Simulation summary

DFT (PBEsol) gives Cs2NaFeI6 in P-3m1 a formation enthalpy of -1.1 eV/atom.

PET-OMat-S (machine-learned potential) predicts that orthorhombic SnIn5Ru6 in Cmmm, orthorhombic has a formation enthalpy of 0.1 eV/atom.

DFT-LDA predicts that orthorhombic SnCd2S3 in Immm, orthorhombic (remark: doubtful: it includes the strain energy of another functional's geometry) has a formation enthalpy of -0.6 eV/atom.

optB88-vdW predicts that rhombohedral Al4Pt2Mo in R-3m, rhombohedral (remark: doubtful: it includes the strain energy of another functional's geometry) has a formation enthalpy of -0.7 eV/atom.

r2SCAN meta-GGA predicts that orthorhombic Ni3Na2O4 in Immm, orthorhombic has a formation enthalpy of -1.3 eV/atom.

RPA@r²SCAN gives monoclinic WPbSSe3 in Pm, monoclinic a formation enthalpy of -0.3 eV/atom.

HSE06 hybrid DFT gives rhombohedral rhenium triboride in R-3m, rhombohedral (remark: doubtful: it includes the strain energy of another functional's geometry) a formation enthalpy of -0.1 eV/atom.

PET-MAD-S 1.6 (machine-learned potential) predicts that WMoRu5Ag in Amm2 has a formation enthalpy of 0.1 eV/atom.

TPSS gives cubic BiScCa2O6 in Fm-3m, cubic a formation enthalpy of -2.3 eV/atom.

Experiment gives C2H4N2O2 (P21/c) a formation enthalpy of -331 kJ/mol (from enthalpy of combustion). rVV10 gives monoclinic C2H4N2O2 in P2_1/c, monoclinic a formation enthalpy of -0.5 eV/atom.

PET-OMAD-S+D3(BJ) (machine-learned potential) predicts that In7P2As4Sb in R3m has a formation enthalpy of -0.1 eV/atom.

RPA@r²SCAN predicts that AlInS2 in R-3m has a formation enthalpy of -1.0 eV/atom.

HSE06 hybrid DFT gives rhombohedral ZnRbSeH in R-3m, rhombohedral a formation enthalpy of -0.7 eV/atom.

RPA@r²SCAN gives trigonal Co2HfP2 in P-3m1, trigonal a formation enthalpy of -0.8 eV/atom.

SCAN predicts that hexagonal Ag5Mg in P-62m, hexagonal (remark: doubtful: it includes the strain energy of another functional's geometry) has a formation enthalpy of -0.1 eV/atom.

SevenNet-l3i5 (machine-learned potential) gives Ta8W in I4/mmm a formation enthalpy of 0.0 eV/atom.

r2SCAN meta-GGA gives cubic NbHfF6 in Fm-3m, cubic (remark: doubtful: a missing or small moment may come from starting with too little spin, or none) a formation enthalpy of -3.2 eV/atom.

RPA@r²SCAN gives hexagonal TaTi2C in P6_3/mmc, hexagonal (remark: doubtful: it includes the strain energy of another functional's geometry) a formation enthalpy of -0.4 eV/atom.

RPA@r²SCAN gives Ruddlesden-Popper strontium orthostannate in I4/mmm, tetragonal a formation enthalpy of -2.7 eV/atom.

PET-OMat-S (machine-learned potential) gives orthorhombic Ni4Pd3Fe in Immm, orthorhombic a formation enthalpy of 0.0 eV/atom.

GAM predicts that orthorhombic LiLaCaSSe2 in Cmcm, orthorhombic has a formation enthalpy of -1.5 eV/atom.

BLYP+D3(BJ) gives monoclinic Zn5S2SeTe2 in Cm, monoclinic a formation enthalpy of -0.7 eV/atom.

r²SCAN+D3(BJ) gives monoclinic Sn2NbZrS8 in Pm, monoclinic a formation enthalpy of -1.0 eV/atom.

r²SCAN+rVV10 predicts that monoclinic C22I14 in C2/m, monoclinic has a formation enthalpy of 0.4 eV/atom.